HfZrSi2O8 (space group Pm, No. 6), same cell size and shape as HfZrTi2O8; r2SCAN; CBM effective mass 1.34 m0
Sc3GaN4 (space group R-3m, No. 166); PBEsol; computed VBM–CBM gap 0.41 eV
InGaAlN3 (space group Cm), +1.12% shear strain between [001] and [010]; PBE; computed smallest direct gap 0.954 eV
tetragonal Nb5Ge3; PET-OMAD-S (machine-learned potential); V/N 16.5 Å³ per atom
Cu3Au-type VPt3, (111)-plane biaxial strain: -1.5%, cell clamped out of plane; MEAM (force field); ΔE vs. the undeformed cell 13.79 meV per atom; average in-plane stress (σxx + σyy)/2 (tensile > 0) -10.71 GPa
YGaAl2N4 (space group Pmmm, No. 47), same cell size and shape as YScAl2N4; AM05; computed VBM–CBM gap 1.38 eV
Zr3CN2 (space group Immm, No. 71); PET-OMat-S (machine-learned potential); Hill shear modulus 149.1 GPa; Hill-averaged Young's modulus 368.5 GPa; Poisson's ratio from the Hill-averaged bulk and shear moduli 0.236; longitudinal sound velocity vl (polycrystalline) 7.867 km/s; polycrystalline transverse sound velocity 4.623 km/s; Debye temperature from elastic wave velocities 658.2 K
orthorhombic barium dihydride, uniaxial [100] strain of +2.4%; CHGNet 0.3.0+D3(BJ) (machine-learned potential); V/N 18.2 Å³ per atom; vs lab value: unstrained BaH2 (Pnma): volume = 18.54 Å³/atom (diffraction)